SnHgPt6 in No. 166 by SevenNet-l3i5 (machine-learned potential) => formation energy -0.1 eV atom⁻¹
AlGa2N3 in No. 156 by MACE-MPA-0+D3(BJ) (machine-learned potential) => mean atomic volume 11 Å³ per atom
ordered Ta0.25Nb0.75Bi in No. 25, uniaxial strain ε = +2% along [001] by DFT-PBEsol (remark: doubtful) => DOS within ~0.2 eV of E_F 0.318 states/eV per atom
ScNbH2 in Pmmm, +2.4% uniaxial strain along [100] by DFT-PBEsol => DOS within ~0.2 eV of E_F 0.485 states/eV per atom, mean carrier speed at the Fermi energy 3.106 10⁵ m/s, strain energy per atom 4.232 meV atom⁻¹, uniaxial tensile stress (negative in compression) 4.653 GPa
CdMgSTe in No. 160, +0.5% (11-20) biaxial strain by DFT-PBE (remark: without LO-TO splitting) => highest phonon wavenumber at q = 0 (without LO–TO splitting) 255 cm-1
PtSi in F-43m by PET-OMAD-S (machine-learned potential) => mean atomic volume 19 Å³ per atom [measured: PtSi (Pnma): volume = 14.79 Å³/atom (diffraction)]
CsCl-type CsH in Pm-3m, +0.75% shear strain between [110] and [001] by DFT-r2SCAN => theoretical E_g (direct) 3.154 eV [measured: CsH (Fm-3m): band gap = 4.4 eV (at zero pressure)]
rocksalt HfN in No. 225 by revPBE => DOS within ~0.2 eV of E_F 0.317 states/eV per atom, mean carrier speed at the Fermi energy 10.51 10⁵ m/s
TiZn2 in I4/mmm by DFT (LDA) (remark: doubtful: it includes the strain energy of another functional's geometry) => energy relative to the P63/mmc phase -8.20 meV atom⁻¹
PbSc2CdO6 in No. 187, lattice fixed to that of ZnSc2PbO6 by HSEsol => theoretical energy band gap 0.7 eV
ZrBa2GeO6 in No. 139, lattice fixed to that of Ba2ZrPbO6 by DFT-PBEsol => lowest optical phonon frequency at Γ (imaginary shown as negative) -120.4 cm-1, average high-frequency dielectric constant 5.104, orientationally averaged refractive index in the long-wavelength limit 2.259, extraordinary minus ordinary refractive index 0.009
Sb2S3 in R-3m by optB88-vdW => bulk modulus B_0 42 GPa [measured: Sb2S3 (Pnma): bulk modulus = 27.2 GPa (300 K, synchrotron powder XRD)]